Calculated properties

PBE predicts that Sc₁₀CrBi₅ (space group I422) has a net magnetic moment μ of 0.01 μ_B/atom.

LDA predicts that ordered Al₀.₅Ga₀.₅P₀.₇₅As₀.₂₅ (space group Pm) (remark: doubtful) has a CBM effective mass of 0.30 m0.

PET-OMat-S (machine-learned potential) gives ordered Ba₀.₅Sr₀.₅TiO₃ (space group P4/mmm) (+0.75% uniaxial strain along [001]) a volume per atom of 12.7 Å^3/atom.

PBE gives gamma-Si3N4 (space group Fd-3m) (remark: doubtful) a harmonic average of the effective mass of holes over crystal directions of 0.772 m0.

PBE gives FeTeS (space group Pmn2₁) a calculated minimum vertical band gap of 0.531 eV.

PBEsol gives GeSi3O8 (space group P321) an energy difference ΔE with respect to the P3 ordered configuration of -4.312 meV atom⁻¹.

SCAN predicts that cubic double perovskite Ba₂CaMoO₆ (+3% biaxial strain in the (001) plane, other dimensions held) has a calculated minimum vertical band gap of 2.456 eV.

r2SCAN predicts that YSc4InN6 (space group Cm) (+3.6% shear strain between [010] and [001]) (remark: without LO-TO splitting) has a top zone-centre optical mode of 656 1/cm.

LDA gives NaMgBO₃ (space group C2/c) (remark: doubtful) a harmonic average of the effective mass of holes over crystal directions of 1.595 m0.

LDA gives K₂NiAs₂ (space group Cmcm) (+1.2% biaxial strain in the (100) plane) a lattice parameter along the a axis of 6.357 angstrom, a b lattice parameter of 13.69 angstrom, a cell length c of 5.682 angstrom, a density of 3.853 g/cm3, a mean distance to the closest neighbouring atom of 2.678 angstrom and a shortest K nearest-neighbour distance of 3.153 angstrom. Experimentally, K2NiAs2 (Cmcm) has a = 6.606, b = 13.867, c = 5.745 Å (diffraction, on the paper's own axes).

LDA predicts that ordered Sn₀.₅Ge₀.₅ (space group P6₃mc) has a density of 5.731 g/cm3, a mean distance to the closest neighbouring atom of 2.618 angstrom, a lattice parameter along the a axis of 4.269 angstrom, a cell length c of 7.025 angstrom and a smallest separation between any tin atom and another atom of 2.618 angstrom.

PBE+U gives CoNi₃Ge₂O₈ (space group Pmc2₁) a net magnetic moment μ of 0.00 μ_B/atom.

r2SCAN gives Si₂GeO₆ (space group C222) (-1% biaxial strain in the (010) plane) an energy relative to the unstrained structure of 1.797 meV atom⁻¹ and a mean in-plane normal stress in the tension-positive convention of -1.887 GPa.

PBEsol predicts that ordered ZnIn₀.₅Al₁.₅O₄ (space group Cm) (remark: doubtful) has a harmonic average of the effective mass of holes over crystal directions of 1.895 m0.

bond-order (force field) gives zinc blende CdTe (+3% biaxial strain in the (111) plane, other dimensions held) (remark: without LO-TO splitting) a top zone-centre optical mode of 173 1/cm. When unstrained CdTe (F-43m) is measured, the highest zone-centre phonon is 141 cm⁻¹ (Raman scattering).

PET-MAD-S 1.6 (machine-learned potential) gives HfZrSi2 (space group P21/c) (-3% uniaxial strain along [001]) an energy relative to the unstrained structure of 10.75 meV atom⁻¹ and a σ (uniaxial, tension positive) of -6.783 GPa.